Computed values

Crystal; Space group; System; Method; Calculated lowest direct band-gap energy E_dir [eV]; E_strained − E_unstrained [meV per atom]; Mean in-plane stress (negative in compression) [GPa]; measured
β-tellurium(IV) oxide; Pbca; -1.5% biaxial strain parallel to (001); HSE06+D3; 3.403; 2.186; -1.288; unstrained TeO2 (Pbca): optical gap = 3.7 eV (optical absorption)